crystal; space group; case; functional; result; experiment
orthorhombic GaIrS; Pmn2₁; S-site Cl (ClS), on 1 of 8 sublattice sites; r2SCAN; "a-axis length 2.951 Å; b 5.454 Å; lattice constant c 6.157 Å; average bond length at the dopant site (4 nearest neighbors) 2.539 Å; ΔV/V (per-atom volumes) 1.332 %"; -
monoclinic BiCdS₂Cl; C2/m; Cl-site Te (TeCl), on 1 of 6 sublattice sites; HSE06; "a-axis length 13.01 Å; b 3.987 Å; lattice constant c 9.712 Å; average bond length at the dopant site (2 nearest neighbors) 2.912 Å; ΔV/V (per-atom volumes) 2.343 %"; -
rhombohedral RbBrF₆; R-3m; -; HSE06; "a-axis length 7.861 Å; lattice constant c 7.779 Å; D_calc 3.343 g/cm^3; mean nearest-neighbour distance 2.010 Å; shortest interatomic contact 1.863 Å"; -
rhombohedral YbLiS₂; R-3m; -; r2SCAN; "a-axis length 3.858 Å; lattice constant c 18.29 Å"; a = 3.808 Å (tabulated as the in-plane octahedron edge)